Computed values

Compound  Symmetry  Case  Method  Remark  Result  experimental value
tetragonal PdNi3  I4/mmm, No. 139  -  EAM (force field)  -  G_Hill 61.13 GPa; Hill Young's modulus E_H 162.3 GPa; C11 201.5 GPa; C12 136.1 GPa; C13 133.7 GPa; C33 204.4 GPa  -
triclinic C20H8I2Mn2O8S2  P-1, No. 2  -  r2SCAN+rVV10  -  G_Hill 5.77 GPa; Hill Young's modulus E_H 14.98 GPa; isotropic Poisson ratio (VRH) 0.298  -
orthorhombic IrGe  Pnma, No. 62  -  PET-OMAD-S (machine-learned potential)  -  G_Hill 63.36 GPa; Hill Young's modulus E_H 170.4 GPa; isotropic Poisson ratio (VRH) 0.345; polycrystalline longitudinal elastic wave velocity v_l 4.325 km/s; transverse wave speed c_T in a polycrystalline solid 2.105 km/s; Θ_D (elastic) 283.1 K  Debye temperature 160 K (polycrystal, calorimetric, T^3 term of normal-state low-temperature heat capacity)
Sc2BiSbO6  R3  -  DFT (PBEsol)  -  G_Hill 36.83 GPa; Hill Young's modulus E_H 93.42 GPa; C11 161.2 GPa; C12 76.41 GPa; C13 20.40 GPa  -
tetragonal Co2Pt4AuPd  P4mm, No. 99  -  EAM (force field)  -  G_Hill 52.91 GPa; Hill Young's modulus E_H 147.4 GPa; C11 344.7 GPa; C12 184.1 GPa; C13 209.4 GPa; C33 227.7 GPa  -
cubic BaRhSi  P213, No. 198  -  PET-OMat-S (machine-learned potential)  -  G_Hill 19.85 GPa; Hill Young's modulus E_H 54.39 GPa; C11 94.47 GPa; C12 57.53 GPa; C44 20.82 GPa; isotropic Poisson ratio (VRH) 0.370  -
trigonal BaTaCoO6  P312, No. 149  -  MACE-MPA-0 (machine-learned potential)  -  G_Hill 30.96 GPa; Hill Young's modulus E_H 83.02 GPa; C11 156.8 GPa; C12 83.78 GPa; C13 55.43 GPa; C33 106.5 GPa  -
tetragonal K3MnCl5  I4/mcm, No. 140  -  HSE06 hybrid DFT  -  G_Hill 7.01 GPa; Hill Young's modulus E_H 17.93 GPa; C11 19.96 GPa; C12 7.88 GPa; C13 11.28 GPa; C33 22.43 GPa  -
tetragonal Co2Pd2Pt  I4mm, No. 107  -  PET-OMat-S (machine-learned potential)  -  G_Hill 74.09 GPa; Hill Young's modulus E_H 196.1 GPa; C11 319.6 GPa; C12 96.30 GPa; C13 149.6 GPa; C33 237.6 GPa  -
tetragonal MgTaAg6  P4/mmm, No. 123  -  SevenNet-0 (machine-learned potential)  -  G_Hill 22.10 GPa; Hill Young's modulus E_H 61.45 GPa; C11 118.5 GPa; C12 83.32 GPa; C13 82.81 GPa; C33 106.8 GPa  -
orthorhombic SnTeSe  Pmn21, No. 31  -  DFT (PBEsol)  -  G_Hill 11.00 GPa; Hill Young's modulus E_H 29.73 GPa; isotropic Poisson ratio (VRH) 0.351; polycrystalline longitudinal elastic wave velocity v_l 2.829 km/s; transverse wave speed c_T in a polycrystalline solid 1.354 km/s; Θ_D (elastic) 145.9 K  -
rock-salt GaAs  Fm-3m  -  PET-MAD-S 1.6 (machine-learned potential)  -  G_Hill 35.39 GPa; Hill Young's modulus E_H 92.79 GPa; C11 166.2 GPa; C12 39.68 GPa; C44 23.49 GPa; isotropic Poisson ratio (VRH) 0.311  GaAs (F-43m): shear modulus 47 GPa (polycrystal, 298 K), Young's modulus 116 GPa, Poisson's ratio 0.24
hexagonal BaPt  P63/mmc, No. 194  -  HISS  -  G_Hill 19.76 GPa; Hill Young's modulus E_H 52.70 GPa; C11 74.80 GPa; C12 40.86 GPa; C13 33.98 GPa; C33 112.6 GPa  -
orthorhombic Si3O4  Pbam, No. 55  -  DFT (PBEsol)  -  G_Hill 108.4 GPa; Hill Young's modulus E_H 263.0 GPa; isotropic Poisson ratio (VRH) 0.213; polycrystalline longitudinal elastic wave velocity v_l 9.213 km/s; transverse wave speed c_T in a polycrystalline solid 5.562 km/s; Θ_D (elastic) 848.7 K  -
Mg2Lu3In  Cmmm  -  MACE-MPA-0 (machine-learned potential)  -  G_Hill 23.93 GPa; Hill Young's modulus E_H 62.09 GPa; isotropic Poisson ratio (VRH) 0.297; polycrystalline longitudinal elastic wave velocity v_l 3.341 km/s; transverse wave speed c_T in a polycrystalline solid 1.793 km/s; Θ_D (elastic) 202.3 K  -
tetragonal YMnCuSb2  I-4m2, No. 119  -  SevenNet-0 (machine-learned potential)  not the ground state  G_Hill 8.48 GPa; Hill Young's modulus E_H 24.34 GPa; C11 86.67 GPa; C12 72.18 GPa; C13 51.98 GPa; C33 63.97 GPa  -
tetragonal Y2SiCrO8  I-4, No. 82  -  MACE-MPA-0 (machine-learned potential)  -  G_Hill 57.26 GPa; Hill Young's modulus E_H 151.5 GPa; C11 225.8 GPa; C12 118.8 GPa; C13 98.99 GPa; C33 202.8 GPa  -
W2Ir4CuNi  P4/nmm  -  MACE-MPA-0 (machine-learned potential)  -  G_Hill 140.1 GPa; Hill Young's modulus E_H 366.6 GPa; C11 461.2 GPa; C12 262.3 GPa; C13 248.2 GPa; C33 429.4 GPa  -
In3PAs2  P-3m1  -  GFN1-xTB (tight binding)  -  G_Hill 32.08 GPa; Hill Young's modulus E_H 86.38 GPa; C11 143.8 GPa; C12 44.29 GPa; C13 88.75 GPa; C33 115.0 GPa  -
Ni2AuAgPb4  P2/m  on the lattice of Ni2AuAgSn4  PET-OMat-S (machine-learned potential)  -  G_Hill 27.16 GPa; Hill Young's modulus E_H 75.43 GPa; isotropic Poisson ratio (VRH) 0.389; polycrystalline longitudinal elastic wave velocity v_l 3.413 km/s; transverse wave speed c_T in a polycrystalline solid 1.456 km/s; Θ_D (elastic) 179.7 K  -
cubic Mn4N  Pm-3m, No. 221  -  r2SCAN meta-GGA  doubtful  G_Hill 53.14 GPa; Hill Young's modulus E_H 138.2 GPa; C11 168.2 GPa; C12 89.32 GPa; C44 64.87 GPa; isotropic Poisson ratio (VRH) 0.301  -
tetragonal VPO5  P4/nmm, No. 129  P4/n starting geometry  BEEF-vdW  -  G_Hill 31.10 GPa; Hill Young's modulus E_H 78.23 GPa; C11 241.7 GPa; C12 83.72 GPa; C13 12.14 GPa  -
ZrAuIn  P-43m  -  PET-OMAD-S (machine-learned potential)  -  G_Hill 22.34 GPa; Hill Young's modulus E_H 62.13 GPa; highest zone-center phonon frequency of the computed cell 210.6 1/cm; total energy with respect to the F-43m-ordered phase 234.2 meV/atom; isotropic Poisson ratio (VRH) 0.391; polycrystalline longitudinal elastic wave velocity v_l 3.583 km/s  -
FePt2Pd6  C2/m  -  EAM (force field)  -  G_Hill 62.15 GPa; Hill Young's modulus E_H 170.2 GPa; isotropic Poisson ratio (VRH) 0.369; polycrystalline longitudinal elastic wave velocity v_l 4.638 km/s; transverse wave speed c_T in a polycrystalline solid 2.111 km/s; Θ_D (elastic) 291.6 K  -
trigonal RbInBiH  P3m1, No. 156  -  rev-vdW-DF2  -  G_Hill 11.62 GPa; Hill Young's modulus E_H 29.02 GPa; C11 49.66 GPa; C12 17.76 GPa; C13 10.48 GPa; C33 19.06 GPa  -
rhombohedral Hg7Se5Te2  R3m, No. 160  -  PET-OMAD-S (machine-learned potential)  -  G_Hill 12.11 GPa; Hill Young's modulus E_H 33.40 GPa; C11 66.75 GPa; C12 37.11 GPa; C13 32.86 GPa; C33 74.60 GPa  -
trigonal PoAsBr  P3m1, No. 156  -  rev-vdW-DF2  -  G_Hill 19.79 GPa; Hill Young's modulus E_H 50.44 GPa; C11 72.65 GPa; C12 20.72 GPa; C13 25.75 GPa  -
AuS  C2/m  -  DFT-LDA  doubtful: it relaxed to a cell whose proportions differ from the given one's by over 8%  G_Hill 13.02 GPa; Hill Young's modulus E_H 35.71 GPa; ΔE relative to P21/c -1.87 meV/atom; isotropic Poisson ratio (VRH) 0.372  -
Cu3ZnAl2  P4/mmm  -  PET-MAD-S 1.6 (machine-learned potential)  -  G_Hill 44.49 GPa; Hill Young's modulus E_H 118.7 GPa; ΔE relative to Immm 0.030 meV/atom; isotropic Poisson ratio (VRH) 0.334  -
monoclinic Y3Cu4Al2  C2/m, No. 12  -  PET-OMat-S (machine-learned potential)  -  G_Hill 26.96 GPa; Hill Young's modulus E_H 72.52 GPa; isotropic Poisson ratio (VRH) 0.345; polycrystalline longitudinal elastic wave velocity v_l 4.541 km/s; transverse wave speed c_T in a polycrystalline solid 2.208 km/s; Θ_D (elastic) 275.9 K  -
Cs6BiSbS6  R3m  -  DFT (PBEsol)  -  G_Hill 3.96 GPa; Hill Young's modulus E_H 10.68 GPa; C11 15.22 GPa; C12 4.81 GPa; C13 12.91 GPa  -
triclinic ordered Mg5N2Se0.5S1.5  P1, No. 1  -  PET-OMAD-S (machine-learned potential)  -  G_Hill 44.73 GPa; Hill Young's modulus E_H 114.5 GPa; isotropic Poisson ratio (VRH) 0.280; polycrystalline longitudinal elastic wave velocity v_l 7.101 km/s; transverse wave speed c_T in a polycrystalline solid 3.925 km/s; Θ_D (elastic) 527.1 K  -